First-principles data

r2SCAN predicts that CaCu5-type SrCu5 (space group P6/mmm) has a resistivity ρ at 300 K of 10.0 μΩ-cm.
r2SCAN+U predicts that ZnNiAl₄O₈ (space group R3m, no. 160) (at 600 K) has a phonon frequency below which 50% of the heat is carried of 125 cm⁻¹ and a phonon frequency below which 90% of the heat is carried of 464 cm⁻¹.
r2SCAN gives Na₂LiAlP₂ (space group Cmce, no. 64) a closest Al–P contact distance of 2.40 angstrom, a closest Li–P contact distance of 2.50 angstrom and a closest Na–P contact distance of 2.95 angstrom.
r2SCAN+U+rVV10 predicts that CdI2-type VI₂ (at 600 K) has an ω at 50% κph accumulation (100 nm grains) of 52 cm⁻¹ and an ω at 90% κph accumulation (100 nm grains) of 78 cm⁻¹.
r2SCAN+rVV10 predicts that SnP₂S₆ (space group R3, no. 146) (at 300 K) has a lattice thermal conductivity of 5.5 W/m·K, a lattice thermal conductivity κ_pure of isotopically pure material of 5.6 W/m·K, a lattice thermal conductivity at a grain size of 100 nm of 3.0 W/m·K, a lattice thermal diffusivity (D_lat) of 3.6 mm²/s, a volumetric specific heat at constant volume of 1.55 MJ/(m³ K) and a heat-capacity-weighted anharmonic phonon linewidth as a percentage of frequency of 1.2.
r2SCAN+SOC predicts that LaMg₃As₃ (space group P6₃/mmc, no. 194) (remark: The undoped crystal's own electrons and holes change the coefficient by 10 μV/K or more up to 10¹⁸ per cm³ at 900 K, and the second set's often at heavier doping and lower temperature too. Those values hang on the gap, and on giving electrons and holes the same relaxation time. r2SCAN usually makes a gap too narrow. HSE06 gives these bands a gap of 1.20 eV) has an intrinsic thermopower at 600 K of -526 μV K⁻¹ and an intrinsic thermopower at 900 K of -396 μV K⁻¹.
PBEsol+SOC predicts that C40 TaSi₂ (space group P6₄22, no. 181) has a λep of 0.40, a percentage of the electron-phonon coupling constant λ from the three lowest branches of 30 %, a superconducting transition temperature of 0.44 K, an anisotropic Tc of 0.46 K, a McMillan superconducting critical temperature of 0.52 K and a Tc (Allen-Dynes) of 0.52 K. In the lab, TaSi2 (P6422) shows a superconducting temperature of 0.35 K (on a single crystal).
r2SCAN predicts that ScTaSi₂O₈ (space group I-4m2, no. 119) (at 600 K) has an a-axis phonon thermal conductivity κph of 7.2 W/m·K, a κL,b of 7.2 W/m·K and a c-axis phonon thermal conductivity kph of 8.1 W/m·K.
r2SCAN+rVV10 predicts that Cu₂Al₂Te₃Se (space group C2, no. 5) (at 600 K) has a force from third-order IFCs as % of that from second-order IFCs at classical thermal displacements of 29, a four-phonon share of heat-carrying phonon scattering in per cent of 24 and a percentage of κ_lat carried by phonon coherences of 3.
r2SCAN predicts that Li₃AlMo₂O₆(AsO₄)₂ (space group P-1, no. 2) has an rms vibrational amplitude of lithium along a single axis at T = 298 K of 0.164 angstrom, an rms vibrational amplitude of aluminum along a single axis at T = 298 K of 0.070 angstrom, an rms vibrational amplitude of molybdenum along a single axis at T = 298 K of 0.067 angstrom, an rms vibrational amplitude of arsenic along a single axis at T = 298 K of 0.065 angstrom and an rms vibrational amplitude of oxygen along a single axis at T = 298 K of 0.090 angstrom.
r2SCAN predicts that Sr₂(CN₂)Cl₂ (space group C2/m, no. 12) has a r.m.s. amplitude of vibration of strontium parallel to the a axis at 298 K of 0.103 angstrom, an rms displacement u_rms of Sr along [010] at T = 298 K of 0.104 angstrom, an rms thermal displacement of Sr atoms parallel to c at 298 K of 0.105 angstrom, a r.m.s. amplitude of vibration of carbon parallel to the a axis at 298 K of 0.091 angstrom, an rms displacement u_rms of C along [010] at T = 298 K of 0.103 angstrom and an rms thermal displacement of C atoms parallel to c at 298 K of 0.103 angstrom.
r2SCAN gives Heusler Au2ZrIn (space group Fm-3m) an rms vibrational amplitude of gold along a single axis at T = 298 K of 0.119 angstrom, an rms vibrational amplitude of zirconium along a single axis at T = 298 K of 0.094 angstrom and an rms vibrational amplitude of indium along a single axis at T = 298 K of 0.100 angstrom.
HSE06+SOC predicts that mobile electrons in BiSe₂ (space group C2/m, no. 12) has a Seebeck coefficient at 300 K and a carrier concentration of 1e+18 cm⁻³ of -346 μV K⁻¹, a Seebeck coefficient at 300 K and a carrier concentration of 1e+19 cm⁻³ of -183 μV K⁻¹, a Seebeck coefficient at 300 K and a carrier concentration of 1e+20 cm⁻³ of -107 μV K⁻¹ and a Seebeck coefficient at 300 K and a carrier concentration of 1e+21 cm⁻³ of -32 μV K⁻¹.
r2SCAN+U gives melilite-type Ba₂CoGe₂O₇ (at 300 K) a lattice thermal conductivity κL of an individual 100 nm crystallite along the a axis of 1.6 W/m·K, a lattice thermal conductivity along the b axis within a single 100 nm grain of 1.6 W/m·K and a lattice thermal conductivity along the c axis within a single 100 nm grain of 1.4 W/m·K.
HSE06+SOC predicts that mobile electrons in Mg₃PtO₂(BO₃)₂ (space group C2/m, no. 12) (remark: The electrons are so heavy that they may hop rather than move in bands, which the calculation assumes) has a Seebeck coefficient at 600 K and a carrier concentration of 1e+18 cm⁻³ of -833 μV K⁻¹, a Seebeck coefficient at 600 K and a carrier concentration of 1e+19 cm⁻³ of -634 μV K⁻¹, a Seebeck coefficient at 600 K and a carrier concentration of 1e+20 cm⁻³ of -436 μV K⁻¹ and a Seebeck coefficient at 600 K and a carrier concentration of 1e+21 cm⁻³ of -236 μV K⁻¹.
HSE06+SOC gives Cu₂CdGeSeS₃ (space group Cm, no. 8) an intrinsic thermopower at 900 K of -462 μV K⁻¹.